Simulation summary

vdW-DF run on NiCo₃Si₄ (R3) (remark: doubtful: it includes the strain energy of another functional's geometry) finished: formation enthalpy = -0.28 eV atom⁻¹
PBEsol run on HfIr₂Zn (Fm-3m) finished: theoretical band gap E_g = 0.00 eV
LDA run on HfTiCu (P4/nmm) finished: D(E) averaged from about 0.2 eV below to about 0.2 eV above E_F = 0.653 states/eV per atom
r2SCAN+rVV10 run on cobalt metaphosphate (P-31m), on the lattice of CoAs2O6 finished: theoretical band gap E_g = 1.82 eV
optB88-vdW run on IrGa2 (Fm-3m) finished: volume per atom = 17.6 Å³ per atom; vs observed: IrGa2 (Cmcm): volume = 15.32 Å³/atom (diffraction)
HSE06@PBE run on antiperovskite lithium oxybromide finished: theoretical minimum direct band gap = 5.990 eV
LDA run on AgPbSeF (P4/nmm) finished: orientationally averaged electronic relative permittivity ε_r,∞ = 10.99, orientationally averaged refractive index in the long-wavelength limit = 3.316
PET-OMAD-S (machine-learned potential) run on AlTaW₄ (Cmmm) finished: formation enthalpy = -0.02 eV atom⁻¹
r2SCAN run on AuNi₃ (Pm-3m) finished: D(E) averaged from about 0.2 eV below to about 0.2 eV above E_F = 1.380 states/eV per atom, ⟨v_F⟩ = 2.569 10⁵ m/s, near-E_F spin polarization = -78.73 %, maximum site-projected spin moment = 0.713 μ_B
r2SCAN run on Al2CO (I-42d) finished: theoretical band gap E_g = 2.30 eV
RS-DDH+SOC run on SnB₂O₃Br₂ (P31m) finished: theoretical minimum direct band gap = 1.720 eV
PBEsol run on CdZn₂STe₂ (I-4m2) finished: theoretical band gap E_g = 0.77 eV
PBEsol run on ZrRuFeSi (F-43m) (remark: doubtful: the gap is so narrow that the bands may be inverted) finished: electron band mass = 0.54 mₑ
HSE06 run on CaCu (Cmcm) (remark: without LO-TO splitting) finished: highest optical phonon frequency at Γ = 191 cm-1
LDA run on NbSi3CGe3 (Amm2) finished: D(E) averaged from about 0.2 eV below to about 0.2 eV above E_F = 0.379 states/eV per atom
r2SCAN run on Sc2CuAgSn2S6 (Cm), +2% uniaxial strain along [100], other dimensions held finished: energy difference ΔE with respect to the unstrained lattice = 1.404 meV per atom, tension-positive uniaxial stress = 1.014 GPa
r2SCAN+SOC run on eta-AuSn4 (Ccce), -0.8% uniaxial strain along [001] finished: D(E) averaged from about 0.2 eV below to about 0.2 eV above E_F = 0.411 states/eV per atom, energy difference ΔE with respect to the unstrained lattice = 0.370 meV per atom, tension-positive uniaxial stress = -0.588 GPa
SevenNet-l3i5 (machine-learned potential) run on B2 TiRu (Pm-3m), -1.5% uniaxial strain along [111] (remark: without LO-TO splitting) finished: highest optical phonon frequency at Γ = 172 cm-1
PBEsol run on GaScGe₂O₇ (C2) finished: volume per atom = 11.8 Å³ per atom
PBEsol run on Sc2HfN3 (P-3m1) finished: D(E) averaged from about 0.2 eV below to about 0.2 eV above E_F = 0.174 states/eV per atom, Voigt–Reuss–Hill shear modulus = 180.2 GPa, Hill-averaged Young's modulus = 430.0 GPa, c11 = 476.0 GPa, c12 = 111.3 GPa, c13 = 117.0 GPa
r2SCAN run on Mo2PtNi (Pmm2) finished: volume per atom = 14.1 Å³ per atom
optB88-vdW run on HfCuSi₂ (P4/nmm), +1.2% biaxial strain in the (001) plane finished: D(E) averaged from about 0.2 eV below to about 0.2 eV above E_F = 0.416 states/eV per atom
PET-MAD-S 1.6 (machine-learned potential) run on BaCa₃SbTe₂Cl (Immm) finished: formation enthalpy = -1.87 eV atom⁻¹
HISS run on SrPdP (P-6m2) finished: theoretical band gap E_g = 0.00 eV